DFT results

With MN15, we obtain for ZrNH (F-43m) a calculated Eg^dir of 4.489 eV.
With MN12-SX, we obtain for ordered AlP0.75As0.25 (P-4m2) (+0.8% [100] uniaxial strain) a calculated Eg^dir of 2.213 eV.
With hybrid DFT (HSE06), we obtain for Sr2OIBr (Ima2) (-1.5% biaxial strain in the (100) plane) a calculated Eg^dir of 4.797 eV, a strain energy of 1.727 meV/atom and an average in-plane stress (σxx + σyy)/2 (tensile > 0) of -0.622 GPa.
With ωB97X, we obtain for wurtzite Si0.5Ge0.5 (P6_3mc) (under 6 GPa) a calculated Eg^dir of 5.704 eV.
With DFT (LDA), we obtain for Al2B4N5As (R3) a calculated Eg^dir of 3.273 eV.
Calculations on BiHg3ClI2 (Pm) with PBEsol+SOC (remark: doubtful: the gap is so narrow that the bands may be crossed or inverted) yield a calculated Eg^dir of 0.195 eV.
With DFT (r2SCAN), we obtain for GeSi3C3Sn (Cm) a calculated Eg^dir of 0.377 eV.
Calculations on Zn3Mg3S4Se2 (P4mm) (at the lattice parameters of Mg3Cd3S4Se2) with hybrid DFT (HSE06) yield a calculated Eg^dir of 1.662 eV.
Calculations on NbCuF6 (Fm-3m) with DFT (PBEsol) yield a calculated Eg^dir of 0.613 eV.
Calculations on 2H-molybdenum ditelluride (+1.5% [1-100] uniaxial strain) with r2SCAN+rVV10 yield a calculated Eg^dir of 1.033 eV. Experiment gives unstrained MoTe2 (P63/mmc) a smallest direct gap of 1.03 eV (room-temperature photoluminescence).
With hybrid DFT (HSE06), we obtain for Sc2Hg2Cu2TeS5 (P1) a calculated Eg^dir of 1.567 eV.
Calculations on In5P3AsSb (R3m) with r2SCAN0 yield a calculated Eg^dir of 0.697 eV.
Calculations on ordered Sr0.5Ca0.5Cl2 (Cmmm) with ωB97X yield a calculated Eg^dir of 11.25 eV.
With DFT (LDA), we obtain for ordered In0.5Ga0.5S (Pmn2_1) a calculated Eg^dir of 1.609 eV.
With hybrid DFT (HSE06), we obtain for ZnSrOTe (P6_3mc) a calculated Eg^dir of 2.817 eV.
Calculations on V2ZrCaO8 (I-4m2) with r2SCAN+D3(BJ) yield a calculated Eg^dir of 2.906 eV.